Ga3PAs2 (space group Imm2), on the lattice of In3PAs2 by DFT-LDA → average nearest-neighbor distance 2.549 Å, average of the 4 shortest interatomic distances from the Ga site 2.585 Å
Ta2Nb3C5 (space group R-3m), -1% biaxial strain in the (0001) plane by PET-OMat-S (machine-learned potential) → E_strained − E_unstrained 3.540 meV per atom, average in-plane stress (tensile positive) -5.055 GPa
LaYSc2O6 (space group Pm) by GGA-PBE (remark: doubtful) → hole eff. mass (directional harmonic avg.) 2.351 m₀
Cr4OS3Cl4 (space group Pmm2) by HSEsol → total magnetic moment per atom 1.00 μ_B/atom
Cd3SSeTe (space group P3m1), +3% biaxial strain in the (0001) plane, other dimensions held by PET-OMat-S (machine-learned potential) → E_strained − E_unstrained 15.56 meV per atom, average in-plane stress (tensile positive) 2.541 GPa
In2Ga3AuSb6 (space group P3m1) by PBE+D3(BJ) → calculated band gap E_g 0.00 eV
Sr2HfSnO6 (space group Fm-3m) by GGA-PBE (remark: doubtful) → volume per atom 14.1 A^3/atom
zirconium silicon sulfide (space group P4/nmm), +0.5% biaxial strain in the (001) plane by DFT-LDA → lattice strain perpendicular to the (001) planes -0.370 %
iron digermanide (space group Fmmm) by GGA-PBEsol → density of states within about 0.4 eV of the Fermi energy 0.474 states/eV per atom, highest spin magnetic moment among all atomic sites 1.283 μ_B [experimental value: FeGe2 (I4/mcm): ordered moment = 1.2 μB (for Fe)]
PbAl2TiO6 (space group R32) by GGA-PBEsol (remark: doubtful: it includes the strain energy of another functional's geometry) → ΔE_f -2.51 eV atom⁻¹
ScInAl2O6 (space group R3) by SevenNet-0 (machine-learned potential) → ΔE_f -2.76 eV atom⁻¹
Mn4Ga3Al (space group Pmmm) by WC → density of states within about 0.2 eV of the Fermi energy 0.477 states/eV per atom, spin polarization near E_F -26.81 %, highest spin magnetic moment among all atomic sites 2.373 μ_B